First-principles data

PdAgAuIn (P3m1) / PET-OMat-S (machine-learned potential) / shear modulus (Hill average) 18.05 GPa / Young's modulus (Hill average) 50.67 GPa / elastic constant C11 90.83 GPa / elastic constant C12 73.38 GPa / elastic constant C13 95.83 GPa / elastic constant C33 161.8 GPa
strontium plumbate (SrPbO3) (Pm-3m) / PBE / shear modulus (Hill average) 56.95 GPa / Young's modulus (Hill average) 144.0 GPa / elastic constant C11 211.7 GPa / elastic constant C12 46.63 GPa / elastic constant C44 44.26 GPa / Poisson's ratio (Hill average) 0.264
Ba3Ca3AlBiO2 (P-4m2) / r2SCAN / volume 27.6 Å³/atom
CaSc2HfO6 (R32) / PBE / mean electron effective mass 0.54 m_e
B2 PtAl (Pm-3m), +1.5% biaxial strain in the (001) plane / MEAM (force field) (remark: without LO-TO splitting) / highest zone-center phonon frequency 350 cm-1
Re2S3Se (P3m1), at 1.5 GPa / r2SCAN+D3(BJ) / volume 17.8 Å³/atom
B2AlSb3 (Imm2) / PBE (remark: doubtful: the gap is so narrow that the bands may be inverted) / mean electron effective mass 0.29 m_e
NbMoPt6 (P-6m2), -2% uniaxial strain along [0001] / PET-OMat-S (machine-learned potential) / volume 15.6 Å³/atom
SbVO4 (I41md) / PBE+U / net magnetic moment 0.33 μB/atom
TiGeO4 (Cmmm), on the lattice of SnGeO4 / PBEsol / calculated smallest direct gap 0.661 eV
InB3P4 (P-43m) / MACE-MPA-0 (machine-learned potential) / bulk modulus 112 GPa
wurtzite indium(III) arsenide / HSE06 / calculated smallest direct gap 0.208 eV; vs measured: InAs (wurtzite, P63mc): band gap = 0.44 eV (nanostructure, 300 K, polarized photocurrent spectroscopy)
rhodium sesquioxide (Rh2O3) (R-3c), +0.5% biaxial strain in the (10-10) plane / PBEsol / hole mass (harmonic mean over directions) 2.170 m_e / energy relative to the unstrained cell 0.449 meV/atom / mean in-plane stress, positive in tension 1.531 GPa
Ba2SrTi3O9 (Pm), +2.4% biaxial strain in the (001) plane / rigid-ion Morse (force field) (remark: doubtful) / volume 12.9 Å³/atom
rocksalt aluminum antimonide (Fm-3m) / LDA / formation energy 0.00 eV/atom; vs measured: AlSb (cubic, F-43m): formation enthalpy = -50.2 kJ/mol, or -0.26 eV/atom (298 K)
MgY2Te4 (P-6m2), +2% biaxial strain in the (0001) plane, other dimensions held / revPBE / mean electron effective mass 1.11 m_e
rocksalt sodium fluoride / HSEsol / calculated band gap 8.39 eV; vs measured: band gap = 11.6 eV (NaCl structure)
ZrTi6N7 (C2/m), +1.5% biaxial strain in the (001) plane / GFN1-xTB (tight binding) / volume 9.4 Å³/atom
Cr2MnSbO6 (R3) / PBE+U / formation energy -2.05 eV/atom
Pb3ZrSn2O9 (P-3m1) / PBE / mean electron effective mass 0.32 m_e
VWSe4 (Cmmm), on the lattice of NbWSe4 / PBE / density of states within about 0.2 eV of the Fermi level 0.845 states/eV per atom / spin polarisation near the Fermi level 12.16 % / largest spin moment on one atom 0.797 μB
alpha2-Ti3Ga / PBEsol (remark: without LO-TO splitting) / highest zone-center phonon frequency 288 cm-1
Al3InN4 (I4/mmm), +2.4% uniaxial strain along [001] / r2SCAN / volume 9.6 Å³/atom
Cu3Au-type FeAu3 / WC (remark: not the ground state) / formation energy 0.22 eV/atom
Y2AuCuSb4 (P-4m2), +3% biaxial strain in the (001) plane / PBEsol / lattice constant a 4.423 Å / lattice constant c 9.478 Å / density 8.286 g/cm³ / mean distance to the nearest neighbour 2.967 Å / shortest distance from Cu to its first shell of neighbours 2.769 Å / longest distance from Cu to its first shell of neighbours 3.231 Å
RuIrCo (Imm2), -2.4% uniaxial strain along [001] / PBEsol / density of states within about 0.2 eV of the Fermi level 1.132 states/eV per atom / mean Fermi velocity 3.850 10⁵ m/s / spin polarisation near the Fermi level -18.57 % / largest spin moment on one atom 0.890 μB
Au4NI (I-4m2) / PET-MAD-S 1.6 (machine-learned potential) / shear modulus (Hill average) 19.02 GPa / Young's modulus (Hill average) 53.32 GPa / elastic constant C11 107.7 GPa / elastic constant C12 70.14 GPa / elastic constant C13 84.95 GPa / elastic constant C33 138.3 GPa
PbSiGe2 (P3m1) / RPBE (remark: doubtful: the k-mesh, or the interpolation on it, may be too coarse) / density of states within about 0.2 eV of the Fermi level 0.128 states/eV per atom
Zn4SiGe3N8 (P1), +2.4% uniaxial strain along [010] / r2SCAN / lattice constant a 5.395 Å / lattice constant b 5.564 Å / lattice constant c 6.289 Å / density 5.452 g/cm³ / mean distance to the nearest neighbour 1.857 Å / shortest distance from Si to its first shell of neighbours 1.747 Å
IrCo2Al (Immm), -1% uniaxial strain along [100] / PBEsol / lattice constant a 2.804 Å / lattice constant b 4.113 Å / lattice constant c 8.355 Å / density 11.62 g/cm³ / mean distance to the nearest neighbour 2.465 Å / shortest distance from Al to its first shell of neighbours 2.457 Å
Na2TaNbO6 (Pmm2) / PBE (remark: doubtful) / mean electron effective mass 0.43 m_e
scandia (Sc2O3) (C2/m), -2.4% uniaxial strain along [001] / PBEsol / hole mass (harmonic mean over directions) 2.698 m_e / energy relative to the unstrained cell 4.576 meV/atom / uniaxial stress, positive in tension -4.716 GPa